{"formula": "tetragonal H3 Li3 Pd1", "sg": "P4/mmm, tetragonal", "xc": "r²SCAN", "theoretical density [g/cm^3]": 3.30, "energy above the lowest-energy combination of other phases [meV per atom]": 8, "E_coh [eV per atom]": 2.72, "density of states at the Fermi level [per eV per atom]": 0.05}
{"formula": "monoclinic Hg4 Mg6 P10 Sr5", "sg": "C2/m, monoclinic", "case": "start: r²SCAN", "xc": "GW (G₀W₀@r2SCAN)", "calculated E_gap [eV]": 1.5}
{"formula": "trigonal Hf2 Na1 P1 S2", "sg": "P-3m1, trigonal", "xc": "r²SCAN", "formation energy [eV per atom]": -1.6}
{"formula": "triclinic O10 Te1 Th2 W1", "sg": "P-1, triclinic", "xc": "r²SCAN", "theoretical density [g/cm^3]": 7.51, "energy above the lowest-energy combination of other phases [meV per atom]": 31, "E_coh [eV per atom]": 6.32}
{"formula": "LiCoAlSi", "sg": "F-43m", "xc": "r²SCAN", "V/N [Å^3/atom]": 11}
{"formula": "monoclinic H5 I1 O3", "sg": "P2_1, monoclinic", "case": "element: I", "xc": "a learned potential, harmonic, on a structure that the potential relaxed and DFT didn't", "frequency of the softest zone-centre optic mode with a machine-learning interatomic potential (negative when imaginary) [cm⁻¹]": 61, "ML-potential frequency of the top Gamma-point phonon excluding the LO shift [cm⁻¹]": 3615, "phonon ω_min over cell-doubling q (ML potential, < 0 if imaginary) [cm⁻¹]": 29, "MLIP maximum phonon frequency [cm⁻¹]": 3641}
{"formula": "orthorhombic Ge2 Pb1 S3", "sg": "Ama2, orthorhombic", "xc": "vdW-DF3-opt2", "formation energy [eV per atom]": -0.4}
{"formula": "Janus SnSeS", "sg": "P3m1", "xc": "HSE06", "calculated direct gap E_g^dir [eV]": 2.19}
{"formula": "rhombohedral B1 S2 Tl1", "sg": "R-3c, rhombohedral", "xc": "r2SCAN+rVV10", "theoretical density [g/cm^3]": 4.84, "energy above the lowest-energy combination of other phases [meV per atom]": 25, "E_coh [eV per atom]": 4.23}
{"formula": "hexagonal Ba1 Hg2 Na3", "sg": "P6/mmm, hexagonal", "xc": "r²SCAN", "theoretical density [g/cm^3]": 5.36, "energy above the lowest-energy combination of other phases [meV per atom]": 37, "E_coh [eV per atom]": 1.29, "density of states at the Fermi level [per eV per atom]": 0.42}
{"formula": "orthorhombic O2 Pd1", "sg": "Pnnm, orthorhombic", "case": "temperature: 300", "xc": "Boltzmann equation in r2SCAN", "directionally averaged lattice thermal conductivity κ_L at room temperature from the r2SCAN phonon BTE [W m-1 K-1]": 98.12}
{"formula": "tetragonal Ba2 Hf1 O4", "sg": "I4/mmm, tetragonal", "xc": "r²SCAN", "averaged effective mass of the heavier carrier type (electron or hole) [mₑ]": 1.81, "mean effective mass ratio max(m_e*, m_h*)/min(m_e*, m_h*)": 3.24}
{"formula": "monoclinic In1 O4 Sb1", "sg": "P2/c, monoclinic", "xc": "a calculation of effective masses (r2SCAN on HSE06's structure, without spin-orbit coupling)", "lowest hole effective mass in any crystal direction [mₑ]": 2.47, "m_h* along the heaviest direction [mₑ]": 12.99, "energy separation to the next band at the valence band maximum [eV]": 0.40, "minimum CB to CB+1 separation ΔE_min around the CBM [eV]": 4.14, "smallest separation ΔE_min to the next band for near-edge hole states [eV]": 0.05}
{"formula": "rhombohedral H1 P2 W1", "sg": "R-3m, rhombohedral", "xc": "r2SCAN+rVV10", "net magnetization [μB/atom]": 0.0}
{"formula": "monoclinic Be2 F6 K1 Li1", "sg": "P2_1, monoclinic", "xc": "r2SCAN+rVV10", "theoretical density [g/cm^3]": 2.49, "E_coh [eV per atom]": 4.94}
{"formula": "Cs2LiTaS4", "sg": "Fddd", "case": "temperature: 300", "xc": "r²SCAN", "lattice thermal conductivity along the most conductive direction at room temperature (BTE, r2SCAN) [W m-1 K-1]": 0.54, "average lattice thermal conductivity κ_L at room temperature without isotope scattering (Boltzmann transport equation, r2SCAN) [W m-1 K-1]": 0.35, "four-phonon scattering fraction for heat-carrying modes at room temperature from the Boltzmann transport equation with r2SCAN [%]": 31, "phonon mean free path at 50% cumulative lattice thermal conductivity at room temperature (BTE, r2SCAN) [nm]": 2.3}
{"formula": "cubic P1 S4 Tl3", "sg": "I-43m, cubic", "xc": "r²SCAN", "conduction-band effective mass [mₑ]": 0.97}
{"formula": "tetragonal F4 K2 O1 Ti1", "sg": "P4mm, tetragonal", "xc": "HSE06", "net magnetization [μB/atom]": 0.0}
{"formula": "tetragonal Ba3 F4 Mg1 Te2", "sg": "I-4m2, tetragonal", "xc": "an independent-particle absorption spectrum (r2SCAN, shifted to HSE06's gap)", "Δn at 589 nm": 0.067, "index of refraction n for 589 nm light": 2.11, "calculated optical absorption edge minus bandgap [eV]": 0.74}
{"formula": "orthorhombic Cs1 P2 Pt3 Ru1", "sg": "Amm2, orthorhombic", "xc": "r²SCAN", "theoretical density [g/cm^3]": 10.15, "energy above the lowest-energy combination of other phases [meV per atom]": 113, "E_coh [eV per atom]": 4.89, "density of states at the Fermi level [per eV per atom]": 0.48}
{"formula": "orthorhombic As1 Ba1 Bi1 Pt1", "sg": "Cmcm, orthorhombic", "xc": "r2SCAN+rVV10", "V/N [Å^3/atom]": 26}
{"formula": "triclinic Na2SO4·H2O", "sg": "P1, triclinic", "xc": "PBEsol", "V/N [Å^3/atom]": 13}
{"formula": "tetragonal Ca2 H4 Pd1", "sg": "I4/mmm, tetragonal", "xc": "r2SCAN+rVV10", "theoretical density [g/cm^3]": 3.72, "E_coh [eV per atom]": 3.22, "density of states at the Fermi level [per eV per atom]": 0.136}
{"formula": "PbIF", "sg": "P4/nmm", "xc": "r2SCAN+rVV10", "V/N [Å^3/atom]": 26, "lab value": "volume = 26.33 Å³/atom (293 K, diffraction)"}
{"formula": "tetragonal Ca1 F2 H2 K2", "sg": "I4/mmm, tetragonal", "xc": "r2SCAN+rVV10", "highest zone-centre vibrational wavenumber excluding the longitudinal-optical (LO) shift [cm⁻¹]": 1073, "ν (strongest IR line) [cm⁻¹]": 361, "relative contribution of the strongest band to the total infrared intensity [%]": 57, "maximum IR mode intensity [km/mol per formula unit]": 3343, "volume-normalized sum of all IR mode intensities [km/mol per Å³]": 44.50}
{"formula": "hexagonal Cu1 Sn1 Th1", "sg": "P-6m2, hexagonal", "xc": "r²SCAN", "calculated E_gap [eV]": 0.0}
{"formula": "trigonal C1 N2 O2 Sm2", "sg": "P-3m1, trigonal", "xc": "PBEsol, quasi-harmonic to first order", "average α_L (PBEsol, 300–1000 K) [ppm/°C]": 8.9, "direction-averaged linear CTE at room temperature from PBEsol [ppm/°C]": 7.9, "Grüneisen γ (PBEsol, 300 K)": 1.38}
{"formula": "hexagonal K1 Li1 Te1", "sg": "P-6m2, hexagonal", "xc": "HSE06", "calculated direct gap E_g^dir [eV]": 3.05}
{"formula": "trigonal Cd1 Ge1 O3", "sg": "P-31c, trigonal", "xc": "HSE06", "net magnetization [μB/atom]": 0.0}
{"formula": "cubic Na3 O4 V1", "sg": "P-43m, cubic", "xc": "r²SCAN", "static dielectric constant": 5}
{"formula": "cubic Lu2 Ni1 Pd1", "sg": "Fm-3m, cubic", "xc": "PBEsol", "logarithmically averaged phonon energy ħω_log [meV]": 10.4, "product λ⟨ω²⟩ of EPC constant and mean square phonon frequency [meV²]": 37}
{"formula": "cubic Ir3 Pa3 Sb4", "sg": "I-43d, cubic", "xc": "r²SCAN", "theoretical density [g/cm^3]": 13.00, "energy above the lowest-energy combination of other phases [meV per atom]": -168, "E_coh [eV per atom]": 5.97}